Simulation summary

## fluorite-type cobalt disilicide (#225), (001) biaxial strain, ε = +2%
PET-OMat-S (machine-learned potential) results
mean atomic volume: 13.1 Å^3/atom
measured: unstrained CoSi2 (Fm-3m): volume = 12.87 Å³/atom (diffraction)

## alpha-quartz silica
Vashishta (force field) results
Voigt–Reuss–Hill shear modulus: 27.38 GPa
Young's modulus E in the Hill approximation: 66.37 GPa
energy relative to the P3221 phase: 0.00 meV/atom
VRH Poisson's ratio: 0.212
isotropic aggregate V_P: 5.324 km/s
aggregate shear-wave velocity V_S: 3.218 km/s
measured: shear modulus = 45.6 GPa (quartz), Young's modulus = 76 GPa (quartz, single crystal, whisker, tensile along whisker axis), Poisson's ratio = 0.08 (quartz, isotropic mean value for mineral), longitudinal speed of sound = 5970 m/s, or 5.97 km/s (quartz, mean over crystal orientations), transverse speed of sound = 4.09 km/s (295 K, Voigt-Reuss-Hill average of measured elastic constants)

## CrNbS4 (#65), +1% [001] uniaxial strain
PBEsol results
magnetic moment per atom: 0.42 Bohr magnetons per atom

## TaW3S8 (#25), (010) biaxial strain, ε = -1%
rev-vdW-DF2 results
mean atomic volume: 17.9 Å^3/atom

## HfZrTiN3 (#156), -1% [0001] uniaxial strain
rev-vdW-DF2 results
near-Fermi-level density of states (DOS, window half-width ≈ 0.2 eV): 0.348 states/eV per atom

## TiPdGe (#189)
LDA results
mean atomic volume: 14.9 Å^3/atom
measured: volume = 15.52 Å³/atom (293 K, diffraction)

## ordered Zn0.5Cd0.5O (#123), (100) biaxial strain, ε_∥ = +3.6%, ε_⊥ = 0
MACE-MPA-0 (machine-learned potential) results
ΔE vs. the undeformed cell: 29.09 meV/atom
avg. in-plane stress (+ = tension): 9.805 GPa

## FeB-type zirconium monosilicide, (001) biaxial strain, ε = -3%
PET-OMat-S (machine-learned potential) results
mean atomic volume: 16.9 Å^3/atom
measured: unstrained ZrSi (Pnma): volume = 17.41 Å³/atom (diffraction)

## InSe (indium monoselenide), 2D slab
HSE06@PBE results
calculated minimum direct energy gap: 2.499 eV

## InGa2N3 (#8), (001) biaxial strain, ε = -3%
PBEsol results
calculated minimum direct energy gap: 0.746 eV

## orthorhombic PtSi (Pnma)
PBE results
mean atomic volume: 15.4 Å^3/atom
measured: volume = 14.95 Å³/atom (diffraction)

## LiCuGa2S4 (#42)
PET-OMat-S (machine-learned potential) results
ΔE vs. I-4 order: 10.77 meV/atom

## CaMgCuS3 (P-6), +3% uniaxial strain along [0001]
PBE results
near-Fermi-level density of states (DOS, window half-width ≈ 0.2 eV): 0.473 states/eV per atom
ΔE vs. the undeformed cell: 6.661 meV/atom
uniaxial normal stress (compression negative): 3.508 GPa

## SnZnS2 (#160), (0001) biaxial strain, ε_∥ = +2.4%, ε_⊥ = 0
rev-vdW-DF2 results
remark: doubtful
avg. in-plane stress (+ = tension): 2.476 GPa

## Li2TaAsO6 (#148)
MACE-MPA-0 (machine-learned potential) results
remark: without LO-TO splitting
highest optical phonon frequency at Γ: 827 cm-1

## Zr3SiO8 (P-43m)
r2SCAN results
formation enthalpy: -3.58 eV per atom